DFT results

DFT-r2SCAN gives the (0001) surface of TbFeCl (space group R-3m) a work function of 4.80 eV.
DFT-r2SCAN predicts that the (1 1 0) face of PrPtBi (space group No. 216) has a work function of 3.46 eV.
DFT-r2SCAN predicts that the (1 0 1) face of Y4Ni3C5 (space group No. 12) (NSP calculation) has a work function of 3.93 eV.
DFT-r2SCAN gives the (1 1 0) face of IrAu8 (space group No. 139) a work function of 5.13 eV.
DFT-r2SCAN gives the (10-11) face of Ho2Th (space group No. 166) a work function of 3.36 eV.
DFT-r2SCAN predicts that the (2 1 1) face of YPt2Zn4 (space group No. 136) has a work function of 4.17 eV.
DFT-r2SCAN predicts that the (1 0 0) face of YNiSb (space group No. 216) (NSP calculation) has a work function of 3.35 eV.
DFT-r2SCAN gives the (2 1 1) face of Heusler Co2FeGe a work function of 4.28 eV.
DFT-r2SCAN predicts that the (1 1 1) face of PdAl2 (space group No. 225) has a work function of 4.13 eV.
DFT-r2SCAN predicts that the (1 1 1) face of Ir has a work function of 5.53 eV. As measured, the (111) surface of Ir (Fm-3m) has a work function of 5.78 eV (single crystal, (111) face, recommended value from a review of measurements).
DFT-r2SCAN predicts that the (10-10) face of η-Fe5Si3 has a work function of 4.88 eV.
DFT-PBEsol predicts that the (0001) face of Nb4AlC2 (space group No. 194) has a work function of 4.66 eV.
DFT-r2SCAN gives the (110) surface of CoSn (space group P213) a work function of 4.50 eV.
DFT-r2SCAN gives the (1 1 0) face of B2 ScAl (space group No. 221) a work function of 3.74 eV.
DFT-PBEsol predicts that the (1 0 3) face of CaAu2Cd5 (space group No. 71) has a work function of 3.94 eV.
DFT-r2SCAN gives the (11-20) surface of HfZr2Rh3 (space group P-3m1) a work function of 3.89 eV.